Calculated properties

| formula | symmetry | functional | volume [Å³/atom] | measured |
|---|---|---|---|---|
| orthorhombic CsRbTe | Pnma, orthorhombic | r2SCAN | 50.6 | - |
| ThMgCd2 | Fm-3m | r2SCAN | 24.9 | - |
| β-bismuth(III) fluoride | - | r2SCAN+rVV10 | 13.2 | BiF3 (Fm-3m): volume 12.10 Å³/atom (295 K, diffraction) |
| orthorhombic KBiP2O7 | Cmcm, orthorhombic | r2SCAN | 15.1 | - |
| monoclinic BeHF | C2/m, monoclinic | r2SCAN+rVV10 | 10.1 | - |
| KNiIO6 | P312 | PBE | 15.0 | - |
| 2H-AuAlO2 | P63/mmc, hexagonal | r2SCAN | 11.2 | - |
| K2LaAuTe3 | P63/mmc | PBE | 36.8 | - |
| orthorhombic Sr2FeO2(BO3) | Pnma, orthorhombic | r2SCAN | 12.0 | - |
| rhombohedral cesium trichlorogermanate | - | r2SCAN+rVV10 | 30.8 | - |
| monoclinic KNdRu4As4 | C2/m, monoclinic | r2SCAN | 19.2 | - |
| hexagonal LiZnBO3 | P-6, hexagonal | r2SCAN | 9.4 | - |